DFT results

Ag2CO3 (space group P21/m), +0.75% uniaxial strain along [100] / r2SCAN meta-GGA / atomic volume 12.6 Å³ per atom; vs experiment: unstrained Ag2CO3 (P21/m): volume = 12.57 Å³/atom (diffraction)
C6 Si5 Ta1 (space group P-4m2) / PET-MAD-S 1.6 (machine-learned potential) / atomic volume 11.0 Å³ per atom
Mn5 Pd1 (space group P-62m) / OFR2 / atomic volume 11.0 Å³ per atom
In2 S1 (space group C2/m) / DFT (PBEsol) / atomic volume 24.9 Å³ per atom
B2 Fe5 Si1 (space group I4/mcm), pressure: 6 GPa / PET-OMat-S (machine-learned potential) / atomic volume 9.4 Å³ per atom
Co2 Mn1 Ni1 Pt4 (space group P2/m) / PET-OMat-S (machine-learned potential) / atomic volume 13.2 Å³ per atom
Ge2 Rh1 (space group Fm-3m) / HSE06 hybrid DFT / atomic volume 16.9 Å³ per atom
Al4 Ca2 Pd1 Pt5 (space group Cmmm) / PET-OMat-S (machine-learned potential) / atomic volume 18.0 Å³ per atom
C4H5BrClN3 (space group P-1) / PET-MAD-S 1.6+D3(BJ) (machine-learned potential) / atomic volume 11.7 Å³ per atom; vs experiment: volume = 11.97 Å³/atom (158 K, diffraction)
Bi3 In3 S1 Se7 (space group R3m), +1.5% (11-20) biaxial strain / DFT (PBEsol) / atomic volume 29.8 Å³ per atom
C6H5FN2 (space group P-1) / r2SCAN+D4 / atomic volume 10.1 Å³ per atom
Cu1 Ge2 La2 Ni1 (space group P-6m2) / PET-OMat-S (machine-learned potential) / atomic volume 21.8 Å³ per atom
V2InO6 (space group C2/m) / PET-OMat-S (machine-learned potential) / atomic volume 12.0 Å³ per atom
Ba1 O1 Pd1 S2 (space group Cmcm) / DFT (PBEsol) / atomic volume 19.5 Å³ per atom
Cd1 Mg1 Te4 Zn2 (space group I-4m2) / MACE-MPA-0 (machine-learned potential) / atomic volume 26.1 Å³ per atom
Au3 Cu1 Ir4 Ni2 Pt6 (space group P1), pressure: 6 GPa / BEEF-vdW / atomic volume 14.9 Å³ per atom
Au1 Bi1 C2 Ta4 (space group P-6m2) / r2SCAN meta-GGA / atomic volume 15.7 Å³ per atom
Cu3 Mo3 Rh2 (space group R32) / r2SCAN meta-GGA / atomic volume 13.9 Å³ per atom
Nb2Ni (space group Fmmm), Fmmm order / DFT (PBEsol) / atomic volume 15.1 Å³ per atom
As1 La2 O8 P1 (space group I-4) / r2SCAN meta-GGA / atomic volume 12.9 Å³ per atom
Al5 Cu1 Ti4 (space group P4/mmm) / HSE06 hybrid DFT / atomic volume 15.5 Å³ per atom
Co1 Fe1 Pt2 (space group Pmmm) / vdW-DF-cx / atomic volume 13.4 Å³ per atom
Hf2FeN (space group R-3m) / r2SCAN meta-GGA / atomic volume 14.4 Å³ per atom
C1 Hf1 Si1 Ti1 (space group Pm), +1% (100) biaxial strain / PET-OMAD-S (machine-learned potential) / atomic volume 14.0 Å³ per atom